{"formula": "MoP", "sg": "P-6m2", "case": "-2.4% uniaxial strain along [0001]", "xc": "DFT (PBEsol)", "remark": "without LO-TO splitting", "top zone-centre optical mode [cm-1]": 424, "expt.": "unstrained MoP (P-6m2): highest zone-centre phonon = 409 cm⁻¹ (single crystal, Raman at room temperature)"}
{"formula": "tungsten disilicide (WSi2)", "sg": "P6/mmm", "xc": "DFT (PBE)", "volume [A^3/atom]": 14.1, "expt.": "WSi2 (I4/mmm): volume = 13.48 Å³/atom (diffraction)"}
{"formula": "AlLa2O6Sc", "sg": "P4/mmm", "xc": "PET-OMat-S (machine-learned potential)", "wavenumber of the lowest-lying optical phonon at the Brillouin zone centre (negative if imaginary) [cm-1]": -109.2}
{"formula": "bcc iron", "sg": "Im-3m", "xc": "PET-OMat-S (machine-learned potential)", "longitudinal wave velocity of the polycrystalline aggregate [km s⁻¹]": 5.326, "shear sound speed (polycrystalline) [km s⁻¹]": 3.159, "Debye temperature ΘD from the average sound velocity [K]": 463.0, "expt.": "longitudinal speed of sound = 5.9 km/s (isotropic material), transverse speed of sound = 3230 m/s, or 3.23 km/s (from measured elastic properties), Debye temperature = 453 K (calorimetric, fitted to heat capacity curve)"}